Calculated properties

compound & symmetry & system & theory & remark & result & experiment \\
\hline
rhombohedral KLuIn$_{2}$Br$_{6}$ & #146 & - & GGA-PBEsol & - & ε(0) 11.0 & - \\
monoclinic RbNaZnS$_{2}$ & #15 & - & r²SCAN & - & ε(0) 9.4 & - \\
MoAl3 & P63/mmc & - & GGA-PBEsol & - & DOS near E$_{F}$ (about ±0.2 eV) 0.718 states/eV per atom & - \\
tetragonal Au$_{3}$Zn & #123 & - & PET-OMAD-S (machine-learned potential) & - & G$_{Hill}$ 19.91 GPa; VRH Young's modulus 57.20 GPa; C11 164.9 GPa; C12 142.3 GPa; C13 145.7 GPa; C33 155.9 GPa & - \\
tetragonal Fe$_{4}$Ni$_{5}$ & #139 & - & r2SCAN+rVV10 & - & net magnetic moment μ 1.71 μB per atom & - \\
Nb2InC & R3m & - & r²SCAN & - & calculated density 8.229 g/cc; average nearest-neighbor distance 2.400 Å; a-axis length 3.164 Å; c-axis length 21.83 Å; mean distance between the indium site and the 13 closest atoms 3.145 Å & Nb2InC (P63/mmc): density = 8.3 g/cm³ (theoretical density from lattice parameters) \\
hexagonal MoCu & #194 & - & HSE & - & atomic volume 15.0 Å3/atom & - \\
Cs3TlF4 & R3m & +2% biaxial strain in the (0001) plane & HSE & - & atomic volume 27.9 Å3/atom & - \\
CdMg3Te4 & Pmm2 & - & PBEsol+D3(BJ) & - & atomic volume 32.3 Å3/atom & - \\
MgYPt2 & P4/mmm & - & PET-MAD-S 1.6 (machine-learned potential) & - & lowest optical phonon frequency at Γ (imaginary shown as negative) 77.30 1/cm & - \\
tetragonal HfNbRuZn & #139 & - & r2SCAN+SOC & - & DOS near E$_{F}$ (about ±0.2 eV) 0.693 states/eV per atom & - \\
monoclinic Cs$_{6}$Au$_{2}$I$_{3}$Br & #5 & - & PET-OMat-S (machine-learned potential) & - & speed of sound (shear waves, polycrystal) 1.014 km/s; Debye temperature from elastic constants 87.90 K & - \\
BaCuBSe3 & C2/m & - & MACE-MPA-0 (machine-learned potential) & - & atomic volume 26.2 Å3/atom & - \\
Mg2La2Ag3AuGa2 & C2 & - & r²SCAN & without LO-TO splitting & highest phonon wavenumber at q = 0 (without LO–TO splitting) 241 1/cm & - \\
SrInClBr2 & P21/m & +1.2% biaxial strain in the (001) plane & r²SCAN & without LO-TO splitting & highest phonon wavenumber at q = 0 (without LO–TO splitting) 181 1/cm & - \\
trigonal Bi$_{4}$Sb$_{2}$Se$_{3}$ & #164 & - & rVV10 & without LO-TO splitting & highest phonon wavenumber at q = 0 (without LO–TO splitting) 145 1/cm & - \\
tetragonal YSc$_{2}$InN & #123 & - & r²SCAN & - & a-axis length 4.503 Å; c-axis length 4.749 Å; calculated density 5.305 g/cc; average nearest-neighbor distance 2.463 Å; shortest N–neighbor distance in the first coordination shell 2.251 Å; maximum first-shell N–neighbour separation r$_{max}$ 2.375 Å & - \\
hexagonal Mg$_{2}$CoAl$_{3}$ & #194 & - & r²SCAN & - & DOS near E$_{F}$ (about ±0.4 eV) 0.482 states/eV per atom & - \\
CdZn3Se4 & P3m1 & - & HSE & - & theoretical smallest valence-to-conduction band gap at the same k-point 1.911 eV & CdZn3Se4 (alloy, F-43m): band gap = 2.46 eV (film, 15 K, photoluminescence) \\
rhombohedral Au$_{3}$NbS$_{3}$Te & #160 & - & HISS & - & C33 45.45 GPa; C44 23.03 GPa; highest zone-center phonon frequency of the computed cell 406.6 1/cm; ν$_{VRH}$ 0.260; longitudinal wave speed c$_{L}$ in a polycrystal 2.933 km/s; speed of sound (shear waves, polycrystal) 1.671 km/s & - \\
monoclinic Zn$_{2}$Si$_{2}$PAs$_{3}$ & #5 & - & RS-DDH & - & theoretical E$_{gap}$ 1.68 eV & - \\
cubic BeHg$_{3}$S$_{4}$ & #215 & - & SOGGA & - & atomic volume 21.8 Å3/atom & - \\
RaAuOF & P4/nmm & - & GGA-PBEsol & - & lowest optical phonon frequency at Γ (imaginary shown as negative) -214.6 1/cm & - \\
tetragonal CuCd$_{2}$GaSe$_{4}$ & #82 & - & HSE12s & - & incompressibility 57 GPa & - \\
monoclinic Sr$_{3}$MoO$_{6}$ & #12 & in the unit cell of Ba$_{3}$MoO$_{6}$ & DD-RSH-CAM & - & theoretical E$_{gap}$ 4.65 eV & - \\
Ca4BaTe5 & I4/mmm & - & GGA-PBEsol & - & electron effective mass m* 0.34 mₑ & - \\
Al2S2Te & I41md & - & GW (G₀W₀@r2SCAN) & - & theoretical E$_{gap}$ 4.24 eV & - \\
tetragonal IrIn$_{2}$ & #140 & - & GGA-PBEsol & - & lowest optical phonon frequency at Γ (imaginary shown as negative) 64.74 1/cm & - \\
orthorhombic InGaPAs & #25 & -3.6% strain along [001], no Poisson relaxation & PET-OMat-S+D3(BJ) (machine-learned potential) & - & strain energy 9.582 meV atom⁻¹; axial stress under uniaxial loading (tensile positive) -3.547 GPa & - \\
tetragonal Pd$_{5}$GeP & #123 & - & HSE & - & DOS near E$_{F}$ (about ±0.2 eV) 0.379 states/eV per atom & - \\
rhombohedral Rh$_{2}$Cu$_{3}$ & #166 & under biaxial strain of +1.5% in the (0001) plane & r2SCAN+SOC & - & DOS near E$_{F}$ (about ±0.2 eV) 0.875 states/eV per atom; strain energy 6.693 meV atom⁻¹; avg. in-plane stress (+ = tension) 5.373 GPa & - \\
tetragonal ordered Ga$_{0.2}$Al$_{0.8}$P & #119 & - & GGA-PBEsol & - & reciprocal of the direction-averaged inverse hole effective mass 0.318 mₑ; G$_{Hill}$ 46.97 GPa; VRH Young's modulus 119.3 GPa; C11 158.4 GPa; C12 36.14 GPa & - \\